At the GGA-PBEsol level, anatase-type SnO2 (space group I41/amd) shows a Hill shear modulus of 50.93 GPa, a Young's modulus (Voigt–Reuss–Hill average) of 137.7 GPa, a c11 of 297.9 GPa, a c12 of 72.71 GPa and a c13 of 114.5 GPa. As measured, SnO2 (P42/mnm) has a shear modulus of 101.8 GPa (single crystal, average of measured elastic constants) and a Young's modulus of 262 GPa (single crystal, Voigt-Reuss-Hill average of ultrasonic elastic constants). At the GGA-PBEsol level, ordered Al₀.₅Ga₀.₅BAs₂ (space group P-42m, #111) shows a volume per atom of 17.9 Å^3/atom. At the rev-vdW-DF2 level, gallium nitride (space group P-6m2, #187) shows a volume per atom of 13.6 Å^3/atom. When GaN (P63mc) is measured, the volume is 11.52 Å³/atom (diffraction). According to GGA-PBE, titanium dioxide (space group Fd-3m, #227) (remark: without LO-TO splitting) has a highest optical phonon frequency at Γ of 970 cm-1. Experiment gives TiO2 (rutile, P42/mnm) a highest zone-centre phonon of 826 cm⁻¹ (Raman). According to HSE06@PBE, SiCl₃ (space group C2/m, #12) has a calculated band-gap energy of 6.11 eV. At the GGA-PBE level, Li₂CoGeO₄ (space group P2/m, #10) (+1% axial strain in the [010] direction) shows a net magnetic moment μ of 0.38 μ_B/atom. At the GFN1-xTB (tight binding) level, SnSi₆C₇ (space group R3m, #160) (at p = 2 GPa) shows a volume per atom of 11.4 Å^3/atom. At the r²SCAN level, Ag₃CuI₄ (space group P-43m, #215) ((110) in-plane biaxial strain of +2.4%) shows a calculated lowest direct band-gap energy E_dir of 1.445 eV. According to PBE+U, V₄Mn₂Fe₃O₁₈ (space group P-1, #2) has a volume per atom of 11.7 Å^3/atom. At the HSE06@PBE level, GeSi₂ (space group I-4m2, #119) shows a calculated band-gap energy of 1.10 eV. According to PET-MAD-S 1.6+D3(BJ) (machine-learned potential), Hg₃S₂Se (space group R3, #146) has a volume per atom of 26.9 Å^3/atom. At the PET-OMat-S (machine-learned potential) level, HgMg₂Te₃ (space group P3m1, #156) shows a Hill shear modulus of 11.43 GPa, a Young's modulus (Voigt–Reuss–Hill average) of 30.85 GPa, a c11 of 54.36 GPa, a c12 of 27.24 GPa, a c13 of 22.57 GPa and a c33 of 53.43 GPa. According to PET-OMat-S (machine-learned potential), D022 NbAl3 (space group I4/mmm) (+1.5% shear strain between [110] and [001]) has a lowest optical-branch frequency at the BZ center (negative for an imaginary mode) of 175.1 cm-1. At the GGA-PBE level, ordered Sc₀.₄Ga₀.₂Al₀.₄N (space group C2/m, #12) shows a directionally averaged hole effective mass (harmonic mean) of 0.479 m_0. At the GGA-PBE level, KBiHf₂S₆ (space group P4/mmm, #123) shows a formation energy per atom of -1.01 eV/atom. According to PBE+D3(BJ), W3ZrSe8 (space group Pmm2) has an electronic density of states near the Fermi level (within about 0.4 eV) of 0.317 states/eV per atom. At the GGA-PBEsol level, ordered BaZr₀.₅Ti₀.₅O₃ (space group P4/mmm, #123) (remark: doubtful: it includes the strain energy of another functional's geometry) shows a formation energy per atom of -3.26 eV/atom. At the DFT-LDA level, CaCu5-type LaCo5 (space group P6/mmm) shows a net magnetic moment μ of 1.08 μ_B/atom. As measured, it has a saturation moment per atom of 1.18 μB (CaCu5 type, 4.2 K). At the DFT-LDA level, CdZn3S2Te2 (space group P-4m2) (-1.6% biaxial strain in the (001) plane) shows an energy relative to the unstrained structure of 2.642 meV per atom and an average in-plane stress (tensile positive) of -1.112 GPa. At the r²SCAN level, Pb₃ZrTi₂O₉ (space group Pmm2, #25) ((001) in-plane biaxial strain of +2%) shows a longest O bond length in the first coordination shell of 2.161 Å. According to GGA-PBE, HfTiNbN₃ (space group Imm2, #44) (remark: doubtful: it includes the strain energy of another functional's geometry) has a formation energy per atom of -1.67 eV/atom. At the GGA-PBEsol level, cubic zirconium dioxide (space group Fm-3m, #225) shows an effective mass of electrons of 0.76 m_0. According to HSE06@PBE, Pb₂CdI₆ (space group P3m1, #156) has a calculated band-gap energy of 2.65 eV. According to PET-OMat-S+D3(BJ) (machine-learned potential), HfSi₂O₆ (space group C222, #21) has a volume per atom of 17.0 Å^3/atom. At the GGA-PBEsol level, Hg₃SeTe₂ (space group Imm2, #44) shows a density ρ of 7.931 g/cm^3, an average nearest-neighbor distance of 2.718 Å, an a-axis length of 4.530 Å, a b-axis length of 13.58 Å, a unit-cell parameter c of 6.371 Å and a mean bond length between the Hg site and its 4 nearest neighbours of 2.770 Å. At the PBE+D3(BJ) level, CuSb₂GaTe₅ (space group P3m1, #156) ((0001) in-plane biaxial strain of +1.2%) shows an electronic density of states near the Fermi level (within about 0.2 eV) of 0.300 states/eV per atom and an average in-plane stress (tensile positive) of 0.860 GPa. According to GGA-PBEsol, boron phosphide (space group F-43m, #216) (lattice parameters set to BAs values) has an average ε_∞ of 9.519, a long-wavelength index of refraction (isotropic average) of 3.085 and a refractive index difference n_e − n_o of 0.000. Measurements on unstrained BP (F-43m) find a refractive index of 3.34 (at 458 nm, 298 K, Brewster angle). Measurements on unstrained BP (zinc-blende, F-43m) find an electronic permittivity of 8.2. At the MACE-MPA-0 (machine-learned potential) level, ordered Sn₀.₅Si₀.₅O₂ (space group P-3m1, #164) (remark: without LO-TO splitting) shows a highest optical phonon frequency at Γ of 1087 cm-1. At the GGA-PBEsol level, TiTaO4 (space group Cmmm) shows a volume per atom of 11.1 Å^3/atom. According to SevenNet-l3i5 (machine-learned potential), hcp iron has a Hill shear modulus of 90.07 GPa, a Young's modulus (Voigt–Reuss–Hill average) of 218.1 GPa and a total energy with respect to the body-centered cubic phase of 1.43 meV per atom. As measured, Fe (Im-3m) has a shear modulus of 83 GPa (298 K). As measured, Fe (bcc, Im-3m) has a Young's modulus of 211.4 GPa. According to r2SCAN+D3(BJ), metatelluric acid (space group P2₁2₁2₁, #19) ((001) in-plane biaxial strain of -1.5%) has an a-axis length of 4.576 Å, a b-axis length of 7.576 Å, a unit-cell parameter c of 8.734 Å, a density ρ of 4.247 g/cm^3, an average nearest-neighbor distance of 1.322 Å and a distance from hydrogen to the closest atom in its first coordination shell of 0.986 Å. At the r²SCAN level, TiV₂NbSi₈ (space group Pmm2, #25) ((001) in-plane biaxial strain of +1%) shows an electronic density of states near the Fermi level (within about 0.4 eV) of 0.477 states/eV per atom, an energy relative to the unstrained structure of 2.910 meV per atom and an average in-plane stress (tensile positive) of 3.273 GPa.